Computed values

ZnSe$_{0.964}$O$_{0.036}$ (F-43m), random alloy / r²SCAN / volume 22.2 Å³ per atom
CsHg$_3$Br$_7$ (C2/m) / r2SCAN+rVV10 / volume 32.4 Å³ per atom
Ga$_{0.867}$Ru$_{0.133}$As (F-43m), random alloy / r²SCAN / volume 22.5 Å³ per atom
Ta0.222Nb0.778Si2 (P6222), random alloy / r²SCAN / volume 14.5 Å³ per atom
LaPd$_{0.25}$Ni$_{0.75}$Ge$_2$ (Cmcm), random alloy / r²SCAN / volume 19.8 Å³ per atom
Y2Sc2Ir7Ge6 (Im-3m), random alloy / r²SCAN / volume 16.5 Å³ per atom
CsCuUTe$_3$ (Cmcm) / r2SCAN+rVV10 / volume 34.7 Å³ per atom
Cu(IO3)2·2H2O (P21/c) / r2SCAN+rVV10 / volume 11.2 Å³ per atom; vs experiment: volume = 11.73 Å³/atom (diffraction)